Task: estimate the HSE06 result for CsCl-type CoSi (uniaxially strained by +1% along [001], zero transverse strain) (remark: without LO-TO splitting).
Answer: top optical phonon 270 cm⁻¹
When unstrained CoSi (B20 cubic, P213) is measured, the highest zone-centre phonon is 423.4 cm⁻¹ (single crystal, 40 K, inelastic neutron scattering).

Q: What does r2SCAN give for HfCo<sub>3</sub> [Pm-3m]?
A: The lowest optical phonon at the zone centre (negative if imaginary) is 126.0 cm⁻¹.

Task: estimate the optB86b-vdW result for In<sub>4</sub>BSb<sub>5</sub> [R3m] (remark: doubtful: it includes the strain energy of another functional's geometry).
Answer: energy of formation 0.20 eV per atom

Q: What does PBEsol give for Ni2SnIn [P4/mmm]?
A: The energy of formation is -0.10 eV per atom.

Task: estimate the PBEsol result for Mg<sub>2</sub>Hg<sub>3</sub>SeTe<sub>4</sub> [R3m] (lattice parameters set to Mg<sub>2</sub>Hg<sub>3</sub>STe<sub>4</sub> values) (remark: without LO-TO splitting).
Answer: top optical phonon 268 cm⁻¹

Task: estimate the HSE06 result for HfNiTi<sub>2</sub>Si<sub>4</sub> [Pm].
Answer: volume 15.2 Å³ per atom

Q: What does LDA give for TaRhCo4 [F-43m] (remark: doubtful: it includes the strain energy of another functional's geometry)?
A: The energy of formation is -0.17 eV per atom.

Task: estimate the GFN1-xTB (tight binding) result for Zr3S2Se4 [R3] (+2% uniaxial strain along [0001]) (remark: doubtful: it relaxed to a cell whose proportions differ from the given one's by over 8%).
Answer: lowest optical phonon at the zone centre (negative if imaginary) 48.66 cm⁻¹

Task: estimate the r2SCAN result for Cu<sub>2</sub>InGaO<sub>4</sub> [P-6m2] (remark: doubtful: two programs disagree under PBEsol).
Answer: hole mass (harmonic mean over directions) 3.188 m_e

Q: What does HSE06+D3 give for PbBrI [R-3m] (at 2 GPa)?
A: The calculated smallest direct gap is 2.703 eV.

Q: What does BEEF-vdW give for BaCaY4O8 [F-43m]?
A: The energy of formation is -3.43 eV per atom.

Task: estimate the AM05 result for Mg<sub>2</sub>In [I4/mmm] (remark: doubtful).
Answer: density of states within about 0.2 eV of the Fermi level 0.378 states/eV per atom

Task: estimate the HSE06 result for Y4Ga2Al [R-3m] (on the lattice of Ca4Ga2Al).
Answer: density of states within about 0.2 eV of the Fermi level 0.800 states/eV per atom

Q: What does r2SCAN give for Heusler Co2MnGa [Fm-3m] (+4.5% uniaxial strain along [111], other dimensions held)?
A: The lowest optical phonon at the zone centre (negative if imaginary) is 177.6 cm⁻¹.

Q: What does LDA (VWN) give for Hf<sub>4</sub>CN [Cmmm]?
A: The density of states within about 0.2 eV of the Fermi level is 0.507 states/eV per atom.

Q: What does PET-OMAD-S (machine-learned potential) give for gahnite (ZnAl<sub>2</sub>O<sub>4</sub>) (uniaxially strained by -2.25% along [110], zero transverse strain) (remark: without LO-TO splitting)?
A: The top optical phonon is 768 cm⁻¹.
Experimentally, unstrained ZnAl2O4 (Fd-3m) has a highest zone-centre phonon of 758 cm⁻¹ (single crystal, Raman).

Q: What does PBEsol give for NiAuIn2 [R3m] (remark: without LO-TO splitting)?
A: The top optical phonon is 227 cm⁻¹.

Q: What does MACE-MPA-0 (machine-learned potential) give for SrMgS<sub>2</sub>O<sub>8</sub> [P-3m1] (remark: without LO-TO splitting)?
A: The top optical phonon is 1126 cm⁻¹.

Q: What does PBEsol give for MgAl [Pmmm]?
A: The volume is 18.9 Å³ per atom.

Q: What does HSE06 give for CdZnTe<sub>2</sub> [Pmm2] (+2% biaxial strain parallel to (001), zero out-of-plane strain)?
A: The lowest optical phonon at the zone centre (negative if imaginary) is 30.56 cm⁻¹.

Q: What does rMS-RPBEl give for PtNi<sub>2</sub>Zn [I-4m2]?
A: The volume is 12.4 Å³ per atom.

Q: What does AM05 give for K<sub>2</sub>CaCdSb<sub>2</sub> [P-4m2]?
A: The calculated band gap is 0.79 eV.

Task: estimate the PBEsol result for Zr<sub>2</sub>Ir<sub>3</sub>Al<sub>2</sub> [R-3m].
Answer: density of states within about 0.2 eV of the Fermi level 0.263 states/eV per atom, shear modulus (Hill average) 52.53 GPa, Young's modulus (Hill average) 143.9 GPa, elastic constant C11 284.0 GPa, elastic constant C12 151.4 GPa and elastic constant C13 129.7 GPa

Q: What does r2SCAN give for CuAl<sub>2</sub>AsSe<sub>2</sub> [I-4m2]?
A: The energy of formation is -0.70 eV per atom.

Task: estimate the WC result for MgTaNi2 [Fm-3m].
Answer: density of states within about 0.2 eV of the Fermi level 0.868 states/eV per atom and mean Fermi velocity 3.182 10⁵ m/s

Task: estimate the vdW-DF3-opt2 result for TiHfSb [I4mm] (lattice parameters set to TiNbSb values).
Answer: density of states within about 0.2 eV of the Fermi level 0.941 states/eV per atom and mean Fermi velocity 2.586 10⁵ m/s

Q: What does LDA give for SeICl [P1]?
A: The calculated band gap is 0.76 eV.

Q: What does r²SCANh give for SiSn [P6<sub>3</sub>mc] ((0001) biaxial strain, ε = -2%)?
A: The calculated smallest direct gap is 1.452 eV, the energy relative to the unstrained cell is 11.04 meV/atom and the mean in-plane stress, positive in tension is -3.375 GPa.

Task: estimate the HSE06 result for YAuC<sub>2</sub> [Amm2].
Answer: calculated band gap 0.00 eV

Task: estimate the LDA result for delafossite LaCuO<sub>2</sub> (uniaxial strain ε = +1% along [11-20]).
Answer: lowest optical phonon at the zone centre (negative if imaginary) 117.1 cm⁻¹

Task: estimate the Stillinger-Weber (force field) result for Cd<sub>3</sub>HgSeTe<sub>3</sub> [R3m].
Answer: bulk modulus 45 GPa

Task: estimate the BLYP result for NiGaP [F-43m].
Answer: volume 15.4 Å³ per atom